Computed values

## NaSbS2 (C2)
r2SCAN+rVV10 results
formation energy from the elements: -0.81 eV atom⁻¹

## SnAg2La (Fm-3m)
PBE results
formation energy from the elements: -0.41 eV atom⁻¹

## SnNi2Mn2As (I-42d)
r2SCAN results
formation energy from the elements: -0.30 eV atom⁻¹

## La2Te (I4/mmm)
PBE results
formation energy from the elements: -0.83 eV atom⁻¹

## MgCa2Si6 (P-3m1)
r2SCAN results
formation energy from the elements: -0.22 eV atom⁻¹

## SnY2Ag2Te5 (R3m), no spin
r2SCAN results
formation energy from the elements: -0.90 eV atom⁻¹

## Al8Mn4Sm (I4/mmm)
r2SCAN results
formation energy from the elements: -0.36 eV atom⁻¹

## FeTh3 (Pnma)
LDA results
formation energy from the elements: -0.09 eV atom⁻¹

## Ge2SiO6 (P2/m)
r2SCAN+rVV10 results
formation energy from the elements: -2.17 eV atom⁻¹

## B2 CeTe
PBE results
formation energy from the elements: -1.24 eV atom⁻¹
measured: CeTe (Fm-3m): formation enthalpy = -336 kJ/mol (calorimetry)

## V5TlS8 (Cm)
r2SCAN results
formation energy from the elements: -1.17 eV atom⁻¹

## Ti2ZrCuS6 (R-3)
r2SCAN results
formation energy from the elements: -1.43 eV atom⁻¹

## GdCdAlTiO6 (P-1)
r2SCAN+U results
formation energy from the elements: -3.11 eV atom⁻¹

## Zr3N4 (R-3)
PBE results
formation energy from the elements: -1.31 eV atom⁻¹

## NiFr3Cl5 (P21/m)
r2SCAN+U results
formation energy from the elements: -1.81 eV atom⁻¹

## Mo2NiS4 (P-1)
r2SCAN results
formation energy from the elements: -0.76 eV atom⁻¹

## ZrHfMg2N4 (R-3m)
HSE06 results
formation energy from the elements: -1.50 eV atom⁻¹

## TiBa2Si2O7Te (P4bm)
r2SCAN+U results
formation energy from the elements: -3.02 eV atom⁻¹

## TaCs3S4 (P213)
HSE06 results
formation energy from the elements: -1.42 eV atom⁻¹

## WSi (I41/amd)
PBE results
formation energy from the elements: 0.22 eV atom⁻¹

## Eu2SiSe4 (P21/m)
r2SCAN+rVV10 results
formation energy from the elements: -1.56 eV atom⁻¹

## ZrCaK2Se4 (C2/m)
r2SCAN+rVV10 results
formation energy from the elements: -1.78 eV atom⁻¹

## WCl3 (Immm)
r2SCAN+U+rVV10 results
formation energy from the elements: -0.99 eV atom⁻¹

## MnRbS2 (C2/m)
PBE results
formation energy from the elements: -0.76 eV atom⁻¹

## TiReO4 (Cmmm)
r2SCAN results
formation energy from the elements: -2.40 eV atom⁻¹

## EuPbSe2 (P4/mmm)
r2SCAN results
formation energy from the elements: -1.50 eV atom⁻¹

## FeKO2 (Immm)
r2SCAN+U results
formation energy from the elements: -1.68 eV atom⁻¹
measured: FeKO2 (Pbca): formation enthalpy = -691 kJ/mol (298 K, thermochemical tables)

## TaI4Br (Cc)
r2SCAN+D4 results
formation energy from the elements: -0.61 eV atom⁻¹

## Mn3P2 (P42/mcm)
r2SCAN+rVV10 results
formation energy from the elements: -0.52 eV atom⁻¹

## HfK2Se3 (Cmc21)
PBE results
formation energy from the elements: -1.35 eV atom⁻¹

## NaMn2F6 (P1)
r2SCAN+U results
formation energy from the elements: -2.89 eV atom⁻¹

## CsRbO (C2/m)
r2SCAN+rVV10 results
formation energy from the elements: -1.13 eV atom⁻¹